Simulation summary

Compound & Space group & Case & Method & Result & lab value \\
\hline
half-Heusler NiYSb & - & - & DFT-PBEsol & mean lattice thermal conductivity at 300 K 9.561 W/(m K); mean lattice thermal conductivity at 300 K with a single isotope of each element 9.818 W/(m K) & thermal conductivity = 2.3 W/(m K) (300 K, lattice part) \\
Cd$_2$GeO$_4$ & C2/m & - & DFT-HSE06 & density 7.272 g/cm³; mean distance to the nearest neighbour 1.966 Å; lattice constant a 10.71 Å; lattice constant b 3.079 Å; lattice constant c 5.637 Å; β of the conventional cell 117.4 ° & Cd2GeO4 (olivine, Pnma): density = 6.4 g/cm³ (direct density measurement) \\
C & Fd-3m & - & HSE06+BSE & refractive index at 589 nm with excitons 2.521 & refractive index = 2.42 (diamond, visible light) \\
Cu$_3$Mg$_2$Ge & R$\bar{3}$m & - & DFT-r2SCAN & volume 15 Å³ per atom & - \\
TiZnF$_6$ & R$\bar{3}$ & - & r2SCAN+D3(BJ) & lowest optical phonon at the zone centre (negative if imaginary) 119.8 cm⁻¹; mean electronic relative permittivity 2.599; long-wavelength refractive index (mean over directions) 1.612; birefringence (extraordinary less ordinary index) 0.020 & - \\
Ca2GeSe4 & Ama2 & - & DFT-PBEsol & volume 26 Å³ per atom & - \\
SrNaP & P$\bar{6}$2m & - & PET-OMAD-S (machine-learned potential) & shear modulus (Hill average) 28.36 GPa; Young's modulus (Hill average) 68.16 GPa; elastic constant C11 69.75 GPa; elastic constant C12 19.22 GPa; elastic constant C13 20.79 GPa; elastic constant C33 83.29 GPa & - \\
Zn$_3$BeTe$_4$ & P$\bar{4}$m2 & +1.2% equibiaxial strain in (100) & DFT (LDA) & energy relative to the unstrained cell 2.423 meV/atom; mean in-plane stress, positive in tension 1.321 GPa & - \\